- Al-Sn compound Al3Sn (space group Pm-3m, #221): PBEsol electron-phonon coupling constant λ 0.938, electrons' mean free path at 300 K 7.736 nm
- Sr2CuZn (space group Amm2): PBEsol (remark: without LO-TO splitting) top optical phonon 169 cm-1
- HfTa2S4Se2 (space group P-3m1, #164): rVV10 elastic constant C33 49.58 GPa, elastic constant C44 12.80 GPa, Poisson's ratio (Hill average) 0.242
- Mg2Si2P2SbAs (space group P1, #1): MACE-MPA-0+D3(BJ) (machine-learned potential) bulk modulus 74 GPa
- MnFe2Pd3 (space group P4/mmm): PBEsol (remark: not the ground state) elastic constant C13 150.0 GPa, elastic constant C33 266.1 GPa, elastic constant C44 105.6 GPa, largest spin moment on one atom 3.733 μB, Poisson's ratio (Hill average) 0.307, longitudinal speed of sound in a polycrystal 5.379 km/s
- BeZnS2 (space group P-4m2), +1.5% uniaxial strain along [001]: PET-OMat-S (machine-learned potential) energy relative to the unstrained cell 0.998 meV/atom, uniaxial stress, positive in tension 1.275 GPa
- W-Ir-Pt compound W2IrPt (space group P4/mmm, #123): MS2 (remark: doubtful: it includes the strain energy of another functional's geometry) energy of formation -0.26 eV/atom
- tungsten diphosphide (space group Cmc2_1, #36), +4.5% shear strain between [010] and [100]: PBEsol density of states within about 0.2 eV of the Fermi level 0.180 states/eV per atom, Drude plasma energy (mean over directions) 2.285 eV, resistivity times mean free path, ρλ (mean over directions) 41.18 10⁻¹⁶ Ω m², energy relative to the unstrained cell 12.40 meV/atom, shear stress 6.088 GPa
- C15 NbCo2 (space group Fd-3m, #227), +3% uniaxial strain along [111]: HSE06 (remark: without LO-TO splitting) top optical phonon 383 cm-1
- Y3ScC2 (space group R-3m): MS-B86bl density of states within about 0.4 eV of the Fermi level 0.712 states/eV per atom, energy of mixing from Y2C and Sc2C in the R-3m structure 18.12 meV/atom
- Cu2In (space group P4/nmm): PBEsol resistivity times mean free path, ρλ (along c) 7.813 10⁻¹⁶ Ω m²
- sodium potassium fluorosilicate (space group P312, #149): MS1 volume 15.4 Å³/atom; vs expt.: KNaSiF6 (Pnma): volume = 13.94 Å³/atom (diffraction)
- Rb2InBiBr6 (rubidium indium bismuth bromide) (space group R3, #146): r²SCAN energy of formation -1.42 eV/atom
- Li2GeMoN4 (space group I-4), +2% biaxial strain in the (001) plane, other dimensions held: PBEsol energy relative to the unstrained cell 4.830 meV/atom, mean in-plane stress, positive in tension 3.139 GPa
- MgCd3O4 (magnesium cadmium oxide) (space group P-43m, #215), +1.5% uniaxial strain along [110]: LDA lowest optical phonon at the zone centre (negative if imaginary) 76.68 cm⁻¹
- Ti4CAs2N (space group P-3m1, #164): r2SCAN+SOC density of states within about 0.2 eV of the Fermi level 0.480 states/eV per atom